DFT results

Formula	Space group	Case	Theory	Remark	Result	experimental value
WReS4	P-6m2	under 1.5 GPa pressure	optB88-vdW	-	net spin moment 0.04 μB per atom	-
PbGeAs2	R3m	-	rev-vdW-DF2	-	DOS(E_F) 0.169 states/eV per atom; mean magnitude of the group velocity on the Fermi surface 3.840 10⁵ m/s	-
Cu2GaAlO4	P-3m1	+1% uniaxial strain along [11-20], other dimensions held	LDA	-	E_strained − E_unstrained 0.883 meV atom⁻¹; σ (uniaxial, tension positive) 2.739 GPa	-
In2SeS	-	sheet	HSE06	-	calculated minimum direct band gap 2.454 eV	-
Bi2AuCuS4	Pm	biaxially strained by +0.75% in the (001) plane	PBEsol	doubtful: the gap is so narrow that the bands may be crossed or inverted	calculated E_gap 0.08 eV	-
thallium bismuth sulfide	R-3m	biaxially strained by +0.75% in the (0001) plane	PET-OMat-S (machine-learned potential)	-	V/N 27.9 Å³/atom	unstrained TlBiS2 (R-3m): volume 26.59 Å³/atom (295 K, diffraction)
LiBiI4	Imma	biaxially strained by -1% in the (001) plane	PBE+D3(BJ)	-	m_e* 0.37 m0	-
Ga2AlN3	P3m1	biaxially strained by +0.8% in the (10-10) plane	PET-MAD-S 1.6 (machine-learned potential)	-	E_strained − E_unstrained 1.783 meV atom⁻¹; mean in-plane stress (negative in compression) 3.159 GPa	-
ordered Ga0.75Al0.25As	P-4m2	biaxially strained by +1% in the (001) plane	GFN1-xTB (tight binding)	-	lowest Γ-point phonon frequency excluding acoustic modes (imaginary reported as negative) 55.76 cm^-1	-
TaGaP	P-62m	-	r2SCAN	-	density of states within about 0.2 eV of the Fermi energy 0.427 states/eV per atom	-
CoPt3AgCd3	P4mm	-	PBE	-	net spin moment 0.21 μB per atom	-
In5PBiSb3	R3m	-	PBEsol	-	mass per unit volume 5.879 g/cc; nearest-neighbor distance averaged over all atoms 2.747 Å; lattice parameter a 4.547 Å; lattice constant c 55.81 Å; mean Bi-site bond distance (CN = 4) 2.860 Å	-